At the PBE level, the Ni1 Sb2 Sn1(11-20) surface [R3m, rhombohedral] (4.2 Å thick) shows a work function Φ of 4.4 eV.
According to LDA, an ultrathin sheet of monoclinic CrCl3 (1-layer-thick film) has a CBM depth below vacuum of 4.8 eV.
At the PBE level, Ge1 Si1 [P-3m1, trigonal] shows a unit-cell edge length a of 3.942 angstrom and a c-axis length of 19.53 angstrom.
According to PBE, the (001) surface of ZnSeO4 [P2/c] (4.8 Å film) (remark: doubtful: the cells may differ in a second way, such as a distortion that only some of them made, so their differences needn't come from the stated change) has a valence band maximum below the vacuum level of 8.2 eV.
At the PBE level, Al3 As2 Ga3 Sb4 [Cm, monoclinic] shows a formation enthalpy of -0.2 eV per atom.
According to PET-MAD-S 1.6 (machine-learned potential), C5 Hf3 N3 Nb5 [Amm2, orthorhombic] (remark: doubtful: the cell and its end members may not have kept one structure) has a mixing energy relative to Hf3Nb5N8 and Hf3Nb5C8 in the Amm2 structure of -27.69 meV/atom.
According to PBE, the C1 N1 Nb2(10-10) surface [R-3m, rhombohedral] (4.5 Å thick) has an electronic density of states near the Fermi level (within about 0.2 eV) of 0.623 states/eV per atom.
According to PET-OMAD-S (machine-learned potential), the (11-20) surface of Ga3AlAs3Sb [P3m1] (10.3 Å film) has a surface energy γ of 0.5 J/m2.
According to PBEsol, Cl substituting for Se (site 2 of 6) in a sheet of Hf1 Se8 Zr3 (1 out of 24) (remark: doubtful) has a ΔE_sub of -0.2 eV.
At the PET-OMat-S (machine-learned potential) level, As1 Li8 O12 Sb1 V2 [C2, monoclinic] (remark: not the ground state) shows a mean atomic volume of 9 Å3/atom.
Measurements on Al (Fm-3m) find a mean surface energy of 1.14 J/m² (at 23-32% of melting temperature, possibly oxidized surface, void annealing). At the MS2 level, the face-centered cubic Al(111) surface (11.6 Å thick) shows a surface energy γ of 1.0 J/m2.
According to r²SCAN, Zr substituting for Bi in Na3BiO4 [P2/c] (1 in 4) has a ΔE_sub of -6.2 eV.
According to PBEsol, the fcc Co(110) surface (4.9 Å thick) has an electronic density of states near the Fermi level (within about 0.2 eV) of 1.176 states/eV per atom, a spin polarization around the Fermi energy of -70.81 % and a largest local magnetic moment (spin contribution) of 1.887 μB.
According to PW91, the neutral Li interstitial in Al1 In5 N6 [P3m1, trigonal] (36-atom supercell, referenced to the pure elements) (remark: doubtful: it includes the strain energy of another functional's geometry) has a ΔEf of 0.4 eV.
At the PBE level, the (11-20) surface of CdHgTe2 [P3m1] (7.0 Å film) shows a computed lowest direct bandgap of 1.385 eV.
At the r²SCAN level, WSiGe [Cmmm] (remark: doubtful: it includes the strain energy of another functional's geometry) shows a formation enthalpy of -0.1 eV per atom.
At the PBE level, the B2 Nb1 Sc1(100) surface [Pmn2_1, orthorhombic] (7.9 Å thick) shows an avg. NN distance rNN of 2.063 angstrom, an extent of the slab's atomic coordinates along the surface normal of 6.693 angstrom and a separation of the closest pair of atoms of 1.733 angstrom.
At the PBEsol level, Al3 In1 N6 Sc2 [C2/m, monoclinic] (remark: doubtful) shows an electron band mass of 0.44 m0.
According to PBE, the (11-20) surface of CaCd2P2 [P-3m1] (6.5 Å film) has a valence band maximum below the vacuum level of 4.5 eV.
According to LDA, the Ge1 Si4 Sn1(010) surface [Imm2, orthorhombic] (H-terminated 6.1 Å slab) has a CBM depth below vacuum of 3.7 eV.
At the r²SCAN level, the Hf1 Mo1 N2(11-20) surface [P-6m2, hexagonal] (3.6 Å thick) shows an electronic density of states near the Fermi level (within about 0.2 eV) of 0.554 states/eV per atom.
In experiments on Ba2ZrO4 (I4/mmm), the volume is 17.16 Å³/atom (diffraction). According to rigid-ion Morse (force field), K2NiF4-type Ba2ZrO4 has a mean atomic volume of 17 Å3/atom.
At the PBEsol level, a neutral C vacancy (site 3 of 3) in Hf2Zr2C3 [R3m] (28-atom cell) shows a mean outward relaxation of the nearest neighbours around the defect of 0.068 angstrom and a maximum displacement of a host atom from its unrelaxed position of 0.107 angstrom.
At the PBEsol level, the (11-20) surface of HgAs2O6 [P-31m] (7.4 Å film) shows a valence band maximum below the vacuum level of 7.0 eV.